First-principles data

ZrScHg6 (space group P-6m2), neutral Sc-on-Hg antisite (site 1 of 2), 24-atom cell | DFT (PBEsol) | density of states N(E) averaged over approximately E_F ± 0.4 eV: 0.599 states/eV per atom
zinc-blende ZnS (space group F-43m) | DFT (PBE) | a-axis length: 5.436 Å | ρ: 4.028 g/cm3 | average nearest-neighbor distance: 2.354 Å | mean interatomic distance between sulfur and its 4 nearest neighbouring atoms: 2.354 Å; vs expt.: a = 5.41 Å (quoted from Landolt-Börnstein), density = 4.087 g/cm³ (cubic (-43m), single crystal)
1T-HfS2 (space group P-3m1), sheet, 3 layers | optB88-vdW | electron affinity (EA): 5.42 eV
YbMg2Bi2 (space group P-3m1), under -1.2% of biaxial strain in the (0001) plane | DFT (PBE) (remark: 4f levels left out) | computed width of the largest electronic gap close to E_F: 0.454 eV | computed ε(lowest unoccupied) − ε(highest occupied): 0.454 eV; vs expt.: unstrained YbMg2Bi2 (P-3m1): band gap = 0.2 eV (powder, thermal gap from Arrhenius fit of intrinsic resistivity)
(100) orthorhombic ordered Ga₀.₄Al₀.₆As surface (space group Imm2), 6.1-Å-thick slab | SevenNet-0 (machine-learned potential) | γ_surf: 0.58 J m-2
Al3NPSb (space group Cm), neutral P interstitial, 36-atom cell | DFT (r2SCAN) | density of states N(E) averaged over approximately E_F ± 0.4 eV: 0.114 states/eV per atom
Li2TaNbO6 (space group Amm2) | DFT (PBE) | lowest Γ-point phonon frequency excluding acoustic modes (imaginary reported as negative): 72.91 cm⁻¹ | average ε_∞: 3.301 | mean long-wavelength refractive index: 1.817
tetragonal MgF₂ | r²SCAN+D4 | ε(0): 5.1; vs expt.: static permittivity = 5.5
(110) orthorhombic TiMoSi₄ surface (space group F222), 6.1-Å-thick slab | DFT (PBE) | average nearest-neighbor distance: 2.448 Å | slab thickness d between the centres of the outermost atoms: 5.564 Å | shortest interatomic contact: 2.365 Å
CdZnSeTe (space group R3m), (11-20) surface, 8.6 Å film | DFT (r2SCAN) | average nearest-neighbor distance: 2.514 Å | slab thickness d between the centres of the outermost atoms: 6.917 Å | shortest interatomic contact: 2.383 Å
monoclinic Fe₆Co₄NiPt (space group C2/m) | DFT (PBE) | magnetic moment: 1.99 μB/atom
(11-20) rhombohedral Ca₂NI surface (space group R-3m), 5.6-Å-thick slab | RPBE (remark: doubtful: it includes the strain energy of another functional's geometry) | γ_surf: 0.47 J m-2
trigonal Ta₂NbN₃ (space group P3), Pb on the Nb site (PbNb) (3-fold site), 1 of 6 replaced | DFT (PBEsol) | substitution energy: 5.44 eV
(010) orthorhombic AlH₃ surface (space group Pnnm), 7.3-Å-thick slab | DFT (PBEsol) (remark: doubtful: the cells may differ in a second way, such as a distortion that only some of them made, so their differences needn't come from the stated change) | computed E_g^dir: 2.613 eV; vs expt.: bulk AlH3 (R-3c): optical gap = 3.72 eV (powder, UV-vis diffuse reflectance absorption edge)
Pt3S2Se4 (space group P3m1), Sb substituting for S (site 1 of 2), 1 in 8 | DFT (PBEsol) | density of states N(E) averaged over approximately E_F ± 0.4 eV: 0.229 states/eV per atom
tetragonal CoIr (space group P4/nmm), Mn on the Ir site (MnIr) (next to 4 Co and 8 Ir), doped with 25% manganese | DFT (PBE) | density of states N(E) averaged over approximately E_F ± 0.4 eV: 1.257 states/eV per atom | spin polarization near the Fermi level: -31.17 % | net spin magnetisation per cell: 9.366 μ_B | largest local spin magnetic moment μ_spin: 2.693 μ_B
galena (PbS) (space group Fm-3m), (001) surface, 9.0 Å film | DFT (PBE) | average nearest-neighbor distance: 2.902 Å | slab thickness d between the centres of the outermost atoms: 5.839 Å | shortest interatomic contact: 2.885 Å
(100) orthorhombic Ag₂S surface (space group Cmcm), 4.6-Å-thick slab | DFT (PBE) | valence band maximum below the vacuum level: 5.67 eV
(11-20) trigonal SnSi₂Ge₃ surface (space group P3m1), H-capped slab of thickness 8.2 Å | DFT (PBE) | valence band maximum below the vacuum level: 4.56 eV
monoclinic ordered Sn₀.₁₂₅Ge₀.₁₂₅Si₀.₇₅O₂ (space group C2/m) | SevenNet-0+D3(BJ) (machine-learned potential) | compression modulus: 269 GPa
YTaW4 (space group F-43m), Nb substituting for Ta, 1 in 4 | PET-OMat-S (machine-learned potential) | substitution energy: 0.02 eV
monoclinic ordered In₀.₂Ga₀.₄Al₀.₄P₀.₂As₀.₈ (space group Cm) | PET-OMAD-S (machine-learned potential) | shear modulus (VRH average): 34.18 GPa | Hill Young's modulus E_H: 87.25 GPa | maximum phonon frequency at Γ (simulation cell): 406.8 cm⁻¹ | energy relative to the composition-weighted average of In₃Al₂PAs₄ and Ga₃Al₂PAs₄ in their Cm forms: 6.282 meV per atom
hexagonal WSiC₂ (space group P6₃mc), neutral Si on the C site (SiC) (3-fold site), 32-atom cell, chemical potentials of the pure elements | DFT (PBE) | energy of formation: 2.63 eV
(001) orthorhombic Cu₂MnSn surface (space group Cmcm), 6.5-Å-thick slab | DFT (PBEsol) | magnetic moment: 0.96 μB/atom